DFT results

Crystal & Space group & Method & Result & lab value \\
\hline
Li2BeSiS4 & Pmn21, No. 31 & r²SCAN & volume 17.8 Å³ per atom & - \\
Cu6W5S10Br6 & Cm, No. 8 & r2SCAN+rVV10 & calculated band gap 1.56 eV & - \\
KTl2ScCl6 & Fm-3m, No. 225 & r2SCAN, averaged at 300 K & mean hole mass 2.753 mₑ & - \\
Na3Li4Cu18 & P4/mmm, No. 123 & r²SCAN & lowest optical vibration 22 cm⁻¹; highest vibration at Γ, without the longitudinal shift 466 cm⁻¹; frequency of Na in step with its own copies 81 cm⁻¹ & - \\
CsLuS2 & P63/mmc, No. 194 & HSE & calculated least direct gap 3.92 eV; density 5.52 g/cm³ & - \\
Na2ZnTiO4 & Pc, No. 7 & r²SCAN & formation energy -2.39 eV per atom & - \\
TiGePo & P4/nmm, No. 129 & phonons alone in r2SCAN, at 300 K & mean free path of electrons at 300 K in r2SCAN 13.5 nm & - \\
MoAsTe & P63/mmc & r2SCAN+rVV10 & volume 22.2 Å³ per atom & - \\
defect chalcopyrite Hg2GeSe4 & I-4, No. 82 & HSE & calculated band gap 1.29 eV & optical gap 1.17 eV (at an unstated temperature, by diffuse reflectance) \\
germanium diiodide (GeI2) & P63mc, No. 186 & r2SCAN+rVV10 & magnetic moment 0.00 μB per atom & - \\
Rb3PtSb & Cmcm, No. 63 & r2SCAN+rVV10 & density 4.84 g/cm³; cohesive energy 2.61 eV/atom; states at Fermi level 0.128 per eV per atom & - \\
lithium sodium sulfate (NaLiSO4) & P63, No. 173 & r²SCAN & volume 12.8 Å³ per atom & NaLiSO4 (P31c): volume 11.83 Å³/atom (296 K, diffraction) \\
Pt2Ge & I4/mmm, No. 139 & r2SCAN+rVV10 & density 15.59 g/cm³; energy above competing phases -23 meV/atom; cohesive energy 5.85 eV/atom; states at Fermi level 0.25 per eV per atom & - \\
ordered SiTe0.5Se1.5 & C2, No. 5 & HSE & calculated least direct gap 2.79 eV & - \\
Ru2AuAl3 & P4/mmm, No. 123 & r²SCAN & density 9.47 g/cm³; energy above competing phases 9 meV/atom; cohesive energy 5.16 eV/atom; states at Fermi level 0.21 per eV per atom & - \\
LuOBr & P4/nmm & vdW-DF3-opt2 & density 7.69 g/cm³; energy above competing phases 20 meV/atom & - \\